{"formula": "Hf6CN5", "sg": "No. 12", "xc": "MACE-MPA-0 (machine-learned potential)", "remark": "without LO-TO splitting", "top optical phonon [cm-1]": 539}
{"formula": "B2 ScZn", "sg": "Pm-3m", "xc": "r2SCAN", "lattice constant a [Å]": 3.331, "density [g/cm³]": 4.957, "mean distance to the nearest neighbour [Å]": 2.885, "shortest distance between two atoms [Å]": 2.885, "expt.": "a = 3.35 Å (diffraction)"}
{"formula": "CsRb3Pd2H8", "sg": "No. 81", "xc": "PBEsol", "transverse speed of sound in a polycrystal [km/s]": 1.331, "elastic Debye temperature [K]": 160.6}
{"formula": "PtTe2", "sg": "No. 12", "case": "isolated sheet, layer count 3", "xc": "rVV10", "mean distance to the nearest neighbour [Å]": 2.740, "height between the outermost atoms [Å]": 14.89, "mean spacing of the layers [Å]": 6.007}